PET-OMAD-S (machine-learned potential) run on AlGaN2 [P3m1], +3% shear strain between [0001] and [1-100] finished: elastic strain energy = 2.900 meV per atom, tangential stress = 2.812 GPa
PBE+D3(BJ) run on vanadium oxytrifluoride (VOF3) [P2_1/c] finished: lattice parameter a = 4.850 Å, b lattice parameter = 12.51 Å, unit-cell edge length c = 4.791 Å, density = 2.957 g cm⁻³, average nearest-neighbor distance ⟨d_NN⟩ = 1.714 Å, lattice angle β of the conventional cell = 106.7 °; vs experimental value: a = 5.569, b = 5.007, c = 9.341 Å (single crystal, single-crystal X-ray diffraction, on the paper's own axes); VOF3 (phase not stated): density 2.459 g/cm³ (293 K, pycnometry)
GGA-PBEsol run on AlGa2As2P [I-4m2] finished: computed minimum direct energy gap = 1.007 eV
PET-OMAD-S (machine-learned potential) run on TiNbMo2 [P2/m] finished: ΔE_f = -0.08 eV per atom
GFN1-xTB (tight binding) run on β-tin Ge [I41/amd] finished: bulk modulus B_0 = 102 GPa; vs experimental value: Ge (diamond, Fd-3m): bulk modulus 75 GPa (300 K)
r²SCAN run on Co5RuTaNb [Pmm2], at 7.5 GPa finished: computed electronic band gap = 0.00 eV
r²SCAN run on fcc hafnium finished: mean density of states in a window of roughly ±0.2 eV centred on E_F = 1.345 states/eV per atom, average electron speed at the Fermi level = 4.597 10⁵ m/s, energy with respect to the hexagonal close-packed structure = 84.01 meV per atom
GGA-PBE run on NbHfO4 [Pc] (remark: doubtful: it includes the strain energy of another functional's geometry) finished: ΔE_f = -2.91 eV per atom
PET-MAD-S 1.6 (machine-learned potential) run on VNbTaN3 [P-6m2], P-6m2 order with 0% unlike pairs finished: V/N = 10.1 Å³/atom
r²SCAN run on Ga2BiN3 [P3m1] finished: V/N = 14.1 Å³/atom
rVV10 run on Ga4S3Te3 [C2/m] finished: mean density of states in a window of roughly ±0.2 eV centred on E_F = 0.306 states/eV per atom
GGA-PBE run on Mg2CaSb2 [P-3m1] finished: V/N = 28.9 Å³/atom; vs experimental value: volume 28.51 Å³/atom (diffraction)
GGA-PBE run on Ag2Na3F5 [Immm], +1% uniaxial strain along [001] finished: elastic strain energy = 0.232 meV per atom, uniaxial stress (+ tensile, − compressive) = 0.451 GPa
LAK run on TiHfSi4 [C2/m] finished: mean density of states in a window of roughly ±0.4 eV centred on E_F = 0.231 states/eV per atom
MACE-MPA-0 (machine-learned potential) run on MnMoN [I-4m2] finished: ΔE_f = -0.28 eV per atom
GGA-PBE run on SnSiO4 [C2] finished: lattice parameter a = 13.29 Å, b lattice parameter = 5.080 Å, unit-cell edge length c = 9.241 Å, density = 2.998 g cm⁻³, average nearest-neighbor distance ⟨d_NN⟩ = 1.741 Å, lattice angle β of the conventional cell = 131.5 °
GGA-PBEsol run on Cu2NiSn [Amm2], +1.5% uniaxial strain along [100] finished: lattice parameter a = 4.316 Å, b lattice parameter = 5.403 Å, unit-cell edge length c = 9.169 Å, density = 9.459 g cm⁻³, average nearest-neighbor distance ⟨d_NN⟩ = 2.562 Å, shortest Cu–neighbor distance in the first coordination shell = 2.510 Å
GGA-PBE run on W2MgCdO8 [P2] finished: V/N = 12.2 Å³/atom
SevenNet-l3i5 (machine-learned potential) run on HfSiO4 [I-4m2] finished: V/N = 11.5 Å³/atom; vs experimental value: HfSiO4 (I41/amd): volume 10.73 Å³/atom (diffraction)
GGA-PBEsol run on ZnMgO2 [P3m1], -2% uniaxial strain along [0001] finished: V/N = 11.7 Å³/atom
GFN1-xTB (tight binding) run on SnSi5Ge6 [P3m1] finished: V/N = 23.9 Å³/atom
GGA-PBE run on Ga3Pd4Si [R3] finished: lattice parameter a = 7.041 Å, unit-cell edge length c = 8.408 Å, density = 9.149 g cm⁻³, average nearest-neighbor distance ⟨d_NN⟩ = 2.515 Å
MACE-MPA-0 (machine-learned potential) run on Ir3RhO8 [Cmmm] finished: min. optical phonon freq. at Γ (imag. as negative) = 122.7 cm^-1
SCAN run on Cd2Be2SeTe3 [R3m] finished: V/N = 26.8 Å³/atom
r2SCAN+rVV10 run on 2H-gold finished: V/N = 17.4 Å³/atom; vs experimental value: volume 17.77 Å³/atom (diffraction)
GGA-PBEsol run on PdPt2Fe [Pmmm] (remark: without LO-TO splitting) finished: highest optical phonon frequency at Γ = 218 cm^-1
GGA-PBE run on NbTaP2 [Pmm2], +1.8% shear strain between [001] and [010] finished: mean density of states in a window of roughly ±0.2 eV centred on E_F = 0.180 states/eV per atom
Stillinger-Weber (force field) run on HgCdSSe [P3m1], -3% biaxial strain in the (0001) plane finished: V/N = 25.4 Å³/atom
SevenNet-l3i5 (machine-learned potential) run on NiAg [R-3m] finished: ΔE_f = 0.30 eV per atom
LDA run on Ge2Ga2Te5 [P-3m1], at 1 GPa finished: DOS(E_F) = 0.400 states/eV per atom
GGA-PBEsol run on MnCo7 [P4/mmm], +2.4% biaxial strain in the (001) plane, other dimensions held finished: total magnetic moment per atom = 1.61 μB per atom
LDA run on GaIn3Se3S, 2D sheet, -0.75% biaxial strain in its plane finished: ionization potential = 6.08 eV